Computed values

Calculations on MoNbN2 (space group P-6m2) with SevenNet-l3i5 (machine-learned potential) (remark: without LO-TO splitting) yield a highest optical phonon frequency at Γ of 682 cm^-1.

With PET-OMat-S (machine-learned potential), we obtain for ordered PbS0.75Se0.25 (space group Cmmm) (+3% biaxial (001) strain at constant perpendicular cell length) (remark: without LO-TO splitting) a highest optical phonon frequency at Γ of 199 cm^-1.

Calculations on GeSi13 (space group R3m) with GFN1-xTB (tight binding) (remark: without LO-TO splitting) yield a highest optical phonon frequency at Γ of 445 cm^-1.

With r²SCAN, we obtain for L10 VIr (space group P4/mmm) (remark: without LO-TO splitting) a highest optical phonon frequency at Γ of 244 cm^-1.

With GGA-PBEsol, we obtain for ScAlO3 (space group C2/m) (+0.8% biaxial strain in the (001) plane) (remark: without LO-TO splitting) a highest optical phonon frequency at Γ of 769 cm^-1.

Calculations on AuLi2AsS4 (space group P-42m) with SevenNet-l3i5 (machine-learned potential) (remark: without LO-TO splitting) yield a highest optical phonon frequency at Γ of 338 cm^-1.

With GGA-PBEsol, we obtain for InGa2As2Sb (space group Imm2) (remark: without LO-TO splitting) a highest optical phonon frequency at Γ of 255 cm^-1.

With GGA-PBE, we obtain for CaCN2 (space group R-3m) (ε_[11-20] = -2.4%, uniaxial) (remark: without LO-TO splitting) a highest optical phonon frequency at Γ of 2056 cm^-1. In the lab, unstrained CaCN2 (R-3m) shows a highest zone-centre phonon of 2031 cm⁻¹ (powder, IR absorption).

Calculations on Ba2TiSnO6 (space group Fm-3m) with GGA-PBEsol (remark: without LO-TO splitting) yield a highest optical phonon frequency at Γ of 739 cm^-1.

With PET-OMat-S (machine-learned potential), we obtain for PdNi2 (space group P-3m1) (remark: without LO-TO splitting) a highest optical phonon frequency at Γ of 265 cm^-1.

Calculations on hexagonal CrSi2 ([0001] axis strained by +2.4%, remaining dimensions unchanged) with PET-MAD-S 1.6 (machine-learned potential) (remark: without LO-TO splitting) yield a highest optical phonon frequency at Γ of 444 cm^-1. Experiment gives CrSi2 (P6222) a highest zone-centre phonon of 456 cm⁻¹ (the highest Raman-active mode, at 295 K, by Raman spectroscopy, on a single crystal).

Calculations on alpha-GeTe (-1.5% biaxial strain parallel to (0001)) with PET-OMat-S (machine-learned potential) (remark: without LO-TO splitting) yield a highest optical phonon frequency at Γ of 157 cm^-1. Experimentally, unstrained GeTe (rhombohedral, R3m) has a highest zone-centre phonon of 140 cm⁻¹ (A1 mode, Raman).

Calculations on InSc3O6 (space group Pm) with SevenNet-0 (machine-learned potential) (remark: without LO-TO splitting) yield a highest optical phonon frequency at Γ of 656 cm^-1.

Calculations on CaSeO4 (space group I41/a) (on the lattice of CaMoO4) with GGA-PBEsol (remark: without LO-TO splitting) yield a highest optical phonon frequency at Γ of 814 cm^-1.

Calculations on an isolated sheet of AgBiCl4 with PET-OMat-S (machine-learned potential) (remark: without LO-TO splitting) yield a highest optical phonon frequency at Γ of 234 cm^-1.

Calculations on HgSiCS (space group P3m1) with MACE-MPA-0 (machine-learned potential) (remark: doubtful: it relaxed to a cell whose proportions differ from the given one's by over 8%; without LO-TO splitting) yield a highest optical phonon frequency at Γ of 582 cm^-1.

Calculations on K2TaNbO6 (space group Pm) with PET-MAD-S 1.6 (machine-learned potential) (remark: without LO-TO splitting) yield a highest optical phonon frequency at Γ of 771 cm^-1.

With GGA-PBE, we obtain for ScInGe (space group F-43m) (remark: without LO-TO splitting) a highest optical phonon frequency at Γ of 176 cm^-1.

With PET-MAD-S 1.6 (machine-learned potential), we obtain for B2 TiNi (space group Pm-3m) (at 9 GPa) (remark: without LO-TO splitting) a highest optical phonon frequency at Γ of 233 cm^-1.

With GFN1-xTB (tight binding), we obtain for ordered InP0.25As0.75 (space group Cm) (remark: without LO-TO splitting) a highest optical phonon frequency at Γ of 325 cm^-1.

With LDA, we obtain for TlInN2 (space group Cm) (remark: without LO-TO splitting) a highest optical phonon frequency at Γ of 565 cm^-1.

Calculations on LuNbO4 (space group P-4m2) with r²SCAN (remark: without LO-TO splitting) yield a highest optical phonon frequency at Γ of 658 cm^-1.

With PET-OMat-S+D3(BJ) (machine-learned potential), we obtain for paraguanajuatite (Bi2Se3) (+3% biaxial (0001) strain at constant perpendicular cell length) (remark: without LO-TO splitting) a highest optical phonon frequency at Γ of 159 cm^-1. Experimentally, unstrained Bi2Se3 (R-3m) has a highest zone-centre phonon of 180 cm⁻¹ (bulk A1g(2) mode, cooled in He-flow cryostat, Raman scattering).

With PET-MAD-S 1.6 (machine-learned potential), we obtain for Pd2Cd (space group P63/mmc) (remark: without LO-TO splitting) a highest optical phonon frequency at Γ of 308 cm^-1.